{"formula": "CrVAs2 (chromium vanadium arsenide)", "sg": "P-3m1", "xc": "PET-OMat-S (machine-learned potential)", "V/N [A^3/atom]": 16}
{"formula": "Pb2SeTe", "sg": "R-3m", "xc": "SevenNet-l3i5 (machine-learned potential)", "V/N [A^3/atom]": 33}
{"formula": "TlTi5S8", "sg": "C2/m", "xc": "PET-OMAD-S (machine-learned potential)", "V/N [A^3/atom]": 18}
{"formula": "InGaPAs", "sg": "I2_12_12_1", "case": "-1% strain applied along the [010] axis", "xc": "SevenNet-0 (machine-learned potential)", "V/N [A^3/atom]": 25}
{"formula": "MgCdS2 (magnesium cadmium sulfide)", "sg": "R3m", "xc": "r2SCAN+rVV10", "V/N [A^3/atom]": 24}
{"formula": "copper iodide", "sg": "P4/nmm", "expt.": "CuI (F-43m): volume = 29.08 Å³/atom (diffraction)", "xc": "LDA", "V/N [A^3/atom]": 24}
{"formula": "Ta-Nb-Mo compound TaNbMo3", "sg": "Cm", "case": "-1% strain applied along the [010] axis", "xc": "PET-MAD-S 1.6 (machine-learned potential)", "V/N [A^3/atom]": 17}
{"formula": "BTO", "sg": "Amm2", "case": "-1.5% strain applied along the [010] axis", "expt.": "unstrained BaTiO3 (Amm2): volume = 12.85 Å³/atom (diffraction)", "xc": "PET-OMat-S (machine-learned potential)", "V/N [A^3/atom]": 13}